{"formula": "Ag2SnSe2Te", "sg": "Cmc21", "case": "(010) surface, 11.3 Å film", "xc": "HSE06 hybrid DFT", "mean NN distance [Å]": 2.585, "distance between the top and bottom atomic planes of the slab [Å]": 9.556, "shortest interatomic contact [Å]": 2.485}
{"formula": "Al5AuRu4", "sg": "#123", "xc": "PET-OMat-S (machine-learned potential)", "lowest Γ-point phonon frequency excluding acoustic modes (imaginary reported as negative) [cm-1]": 57.32}
{"formula": "silicon monotelluride", "sg": "#166", "case": "substitutional nickel impurity at the silicon site, substituted fraction x = 1/14", "xc": "optB86b-vdW", "remark": "doubtful: it includes the strain energy of another functional's geometry", "substitutional energy [eV]": 0.06}
{"formula": "CuIr2MgSc4", "sg": "#166", "case": "neutral copper on the iridium site, 32 atoms/cell", "xc": "HISS", "mean density of states in a window of roughly ±0.4 eV centred on E_F [states/eV per atom]": 0.493}
{"formula": "HMgNa3O8P2", "sg": "#2", "case": "neutral phosphorus vacancy, 45 atoms/cell", "xc": "HSE06 hybrid DFT", "calculated energy separation between the highest filled and lowest empty states [eV]": 3.419, "total spin magnetic moment of the cell [Bohr magnetons]": 1, "largest local spin magnetic moment μ_spin [Bohr magnetons]": 0.846}
{"formula": "AgCu5Pd2", "sg": "#139", "case": "neutral silver vacancy, relative to the pure elements, supercell of 32 atoms", "xc": "DFT-LDA", "remark": "doubtful: it includes the strain energy of another functional's geometry", "formation energy [eV]": 1.64}
{"formula": "2H-tantalum(IV) sulfide", "sg": "#194", "case": "substitutional tin impurity at the sulfur site, Sn doping level: 6.25%", "xc": "rVV10", "remark": "doubtful: the average over energy may be far from the value at the Fermi level itself, and can even change the other way", "mean density of states in a window of roughly ±0.4 eV centred on E_F [states/eV per atom]": 0.571}
{"formula": "HfN2Zn", "sg": "#156", "case": "(11-20) facet, film thickness 4.8 Å", "xc": "r2SCAN meta-GGA", "surface energy [J m-2]": 1.84}
{"formula": "NdNiSb2", "sg": "#129", "case": "(100) facet, film thickness 4.3 Å", "xc": "DFT (PBEsol)", "mean density of states in a window of roughly ±0.2 eV centred on E_F [states/eV per atom]": 1.380, "spin polarization ratio near the Fermi energy [%]": 67.23, "largest local spin magnetic moment μ_spin [Bohr magnetons]": 3.139}
{"formula": "In2MgZr9", "sg": "#123", "xc": "DFT (PBEsol)", "mean density of states in a window of roughly ±0.4 eV centred on E_F [states/eV per atom]": 0.942}
{"formula": "MgSe3Y2", "sg": "#139", "xc": "DFT (PBEsol)", "bulk modulus [GPa]": 78}
{"formula": "Co4Fe5Ni", "sg": "#83", "xc": "r2SCAN meta-GGA", "mean density of states in a window of roughly ±0.4 eV centred on E_F [states/eV per atom]": 0.646, "spin polarization ratio near the Fermi energy [%]": -59.35, "largest local spin magnetic moment μ_spin [Bohr magnetons]": 2.993}
{"formula": "AlAsGa5P5", "sg": "#1", "case": "substitutional tellurium impurity at the phosphorus site (site 5 of 5), substituted fraction x = 1/10", "xc": "r2SCAN meta-GGA", "substitutional energy [eV]": 1.52}
{"formula": "AgScSe2", "sg": "#19", "case": "(100) facet, film thickness 4.0 Å", "xc": "HISS+SOC", "calculated band gap E_g [eV]": 3.07}
{"formula": "A15 Nb3Si", "sg": "Pm-3n", "xc": "r²SCAN+rVV10", "mean density of states in a window of roughly ±0.4 eV centred on E_F [states/eV per atom]": 1.023}
{"formula": "GeIKO6", "sg": "#149", "case": "(11-20) facet, film thickness 10.1 Å", "xc": "DFT-LDA", "CBM depth below vacuum [eV]": 5.58}
{"formula": "C6Nb3V2W", "sg": "#6", "case": "neutral niobium vacancy (site 1 of 3), 24 atoms/cell", "xc": "DFT (PBEsol)", "mean density of states in a window of roughly ±0.4 eV centred on E_F [states/eV per atom]": 0.404}
{"formula": "Cd2STe4Zn3", "sg": "#160", "case": "(11-20) facet, film thickness 4.3 Å", "xc": "HISS", "remark": "doubtful: it includes the strain energy of another functional's geometry", "surface energy [J m-2]": 0.16}
{"formula": "strontium orthostannate", "sg": "#64", "case": "substitutional copper impurity at the tin site, substituted fraction x = 1/4", "xc": "HSE06 hybrid DFT", "calculated max. energy gap near E_F [eV]": 2.595, "calculated energy separation between the highest filled and lowest empty states [eV]": 1.122, "total spin magnetic moment of the cell [Bohr magnetons]": 1, "largest local spin magnetic moment μ_spin [Bohr magnetons]": 0.586, "lab value": "undoped Sr2SnO4 (Cmce): optical gap 4.6 eV (roughly, at an unstated temperature, by optical absorption)"}
{"formula": "HgNaPbSb", "sg": "#216", "case": "substitutional tin impurity at the antimony site, substituted fraction x = 1/8", "xc": "r2SCAN meta-GGA", "cell parameter a [Å]": 7.681, "mean dopant-site bond length (CN = 8) [Å]": 3.353, "ΔV_atom/V_atom [%]": -0.559}
{"formula": "Al2CuTi3", "sg": "#10", "case": "neutral aluminum vacancy (site 1 of 3), relative to the pure elements, supercell of 24 atoms", "xc": "PET-MAD-S 1.6 (machine-learned potential)", "formation energy [eV]": 2.64}
{"formula": "tribarium silicate", "sg": "#140", "case": "substitutional gold impurity at the silicon site, substituted fraction x = 1/4", "xc": "r²SCAN-L", "total spin magnetic moment of the cell [Bohr magnetons]": 1.001, "largest local spin magnetic moment μ_spin [Bohr magnetons]": 0.201}
{"formula": "CsF6MgMnRb", "sg": "#47", "xc": "mBEEF", "remark": "doubtful", "reciprocal of the direction-averaged inverse hole effective mass [m_e]": 2.068}
{"formula": "AuBaGe", "sg": "#194", "case": "neutral germanium vacancy, relative to the pure elements, supercell of 24 atoms", "xc": "HSE06 hybrid DFT", "remark": "doubtful: it includes the strain energy of another functional's geometry", "formation energy [eV]": 0.69}